DFT results

With DFT (PBE), we obtain for Fe_Co (site 2 of 8) in trigonal Ni₃Co₈Ir₃ (space group #156) (with 4.17% iron) a N(E) within ~0.4 eV of E_F of 1.202 states/eV per atom, a DOS spin polarization near E_F of -37.85 %, a cell spin magnetic moment of 51.27 μ_B and a largest atomic spin magnetic moment of 2.637 μ_B.

Calculations on Nb substituting for Zr in HfZr2N3 (space group P-3m1) (1 in 8) with WC yield a N(E) within ~0.4 eV of E_F of 0.329 states/eV per atom.

Calculations on Pt_Ru⁰ in orthorhombic Pt₂Ru (space group #71) (supercell of 27 atoms) with MS2 yield a N(E) within ~0.4 eV of E_F of 1.337 states/eV per atom.

Calculations on Mg_Li (next to 4 As, 4 Fe and 1 P) in tetragonal ordered LiFeP₀.₅As₀.₅ (space group #99) (with 6.25% magnesium) with DFT (PBE) yield a N(E) within ~0.4 eV of E_F of 0.529 states/eV per atom.

With DFT (LDA), we obtain for orthorhombic ZrSi₂ (space group #63) a N(E) within ~0.4 eV of E_F of 0.250 states/eV per atom.

When Rh (Fm-3m) is measured, the shear modulus is 147 GPa (fcc, 298 K, annealed), the Young's modulus is 379 GPa (fcc), the C11 is 412.6 GPa (single crystal, 300 K), the C12 is 193.5 GPa (single crystal, 300 K) and the C44 is 184 GPa (fcc, 300 K). Calculations on Rh (space group Fm-3m) with DFT (PBEsol) yield a N(E) within ~0.4 eV of E_F of 1.348 states/eV per atom, a Hill shear modulus of 174.5 GPa, a VRH-averaged elastic modulus E of 437.8 GPa, a c11 of 473.1 GPa, a c12 of 209.0 GPa and a c44 of 210.4 GPa.

With PW91, we obtain for F_O (site 2 of 2) in tetragonal Ir₄KO₈ (space group #87) (with 12.5% fluorine) a N(E) within ~0.4 eV of E_F of 0.453 states/eV per atom.

With WC, we obtain for Heusler SnFe₂Ti (space group #225) a N(E) within ~0.4 eV of E_F of 0.425 states/eV per atom.

Calculations on Sb substituting for As (site 3 of 8) in As4P (space group Cm) (1 in 24) with PBE+D3(BJ) yield a N(E) within ~0.4 eV of E_F of 0.150 states/eV per atom.

Calculations on Bi_In⁰ in tetragonal In₂SbBi (space group #99) (supercell of 32 atoms) with PBE+D3(BJ) yield a N(E) within ~0.4 eV of E_F of 0.318 states/eV per atom.

With DFT (r2SCAN), we obtain for rhombohedral Ti₃WC₄ (space group #166) a N(E) within ~0.4 eV of E_F of 0.259 states/eV per atom.

Calculations on TaMoSSe3 (space group P3m1) (under +1% of biaxial strain in the (0001) plane) with PBE+SOC (remark: doubtful) yield a N(E) within ~0.4 eV of E_F of 0.371 states/eV per atom.

With DFT (PBE), we obtain for the (110) surface of ZrGeSi (space group F222) (6.6 Å film) a N(E) within ~0.4 eV of E_F of 0.560 states/eV per atom.

Calculations on V_Sn⁰ (next to 3 C) in trigonal ordered Sn₀.₇₅Si₁.₂₅GeC (space group #156) (supercell of 48 atoms) with DFT (LDA) yield a N(E) within ~0.4 eV of E_F of 0.206 states/eV per atom.

Calculations on A15 Nb3Sn (space group Pm-3n) with DFT (PBEsol) yield a N(E) within ~0.4 eV of E_F of 1.181 states/eV per atom.

With vdW-DF, we obtain for a neutral B interstitial in WMo3N4 (space group P-6m2) (32-atom cell) a N(E) within ~0.4 eV of E_F of 0.437 states/eV per atom.

With DFT (PBEsol), we obtain for millerite (NiS) a N(E) within ~0.4 eV of E_F of 0.502 states/eV per atom.

With DFT (PBE), we obtain for hcp Al (space group P63/mmc) a N(E) within ~0.4 eV of E_F of 0.419 states/eV per atom.

With DFT (LDA), we obtain for monoclinic Pt₂PdTiSi₃Ge (space group #6) a N(E) within ~0.4 eV of E_F of 0.498 states/eV per atom.

Calculations on Al3N2P (space group P3m1) with LAK yield a N(E) within ~0.4 eV of E_F of 0.026 states/eV per atom.

Calculations on a neutral Ge interstitial in Si2CGe (space group Pmm2) (32-atom cell) with DFT (PBEsol) yield a N(E) within ~0.4 eV of E_F of 0.161 states/eV per atom.

Calculations on Ga_Pt in tetragonal Pt₄Ir (space group #87) (with 4.17% gallium) with rev-vdW-DF2 yield a N(E) within ~0.4 eV of E_F of 1.334 states/eV per atom.

Calculations on Hᵢ⁰ in tetragonal W₂B (space group #140) (supercell of 24 atoms) with TPSS yield a N(E) within ~0.4 eV of E_F of 0.520 states/eV per atom.

With DFT (PBEsol), we obtain for Zn_Si (next to 2 Co, 3 Ni, 1 Pt and 2 Si) in monoclinic Ni₂PtCoSi₄ (space group #11) (with 6.25% zinc) a N(E) within ~0.4 eV of E_F of 0.297 states/eV per atom.

Calculations on Ni5Zn2Al3 (space group P4/mmm) with DFT (PBEsol) yield a N(E) within ~0.4 eV of E_F of 0.490 states/eV per atom.

Calculations on Eu3Ni4In4 (space group I-43m) with DFT (PBEsol) (remark: doubtful) yield a N(E) within ~0.4 eV of E_F of 1.565 states/eV per atom and a DOS spin polarization near E_F of 60.31 %.

With GFN1-xTB (tight binding), we obtain for Bi substituting for Mo in NbMoS4 (space group P-6m2) (1 in 4) (remark: doubtful: it relaxed to a cell whose proportions differ from the given one's by over 8%) a N(E) within ~0.4 eV of E_F of 0.669 states/eV per atom.

With DFT (PBEsol), we obtain for In_Cr in hexagonal CrMo₂NbN₄ (space group #187) (1 of 4 replaced) a N(E) within ~0.4 eV of E_F of 0.363 states/eV per atom.

Calculations on Al substituting for Si (next to 4 Si) in Si4Ge3Sn (space group P3m1) (25% Al) with DFT (PBEsol) yield a N(E) within ~0.4 eV of E_F of 0.242 states/eV per atom.

With DFT (PBEsol), we obtain for Ir_Ru in tetragonal NiRuSi₂ (space group #123) (1 of 8 replaced) a N(E) within ~0.4 eV of E_F of 0.375 states/eV per atom.

Calculations on W2V2S7Te (space group P3m1) with DFT (PBE) yield a N(E) within ~0.4 eV of E_F of 0.381 states/eV per atom, a DOS spin polarization near E_F of -24.41 % and a largest atomic spin magnetic moment of 0.683 μ_B.

With WC, we obtain for monoclinic Al₆Pt₃NiRu₂ (space group #8) a N(E) within ~0.4 eV of E_F of 0.375 states/eV per atom.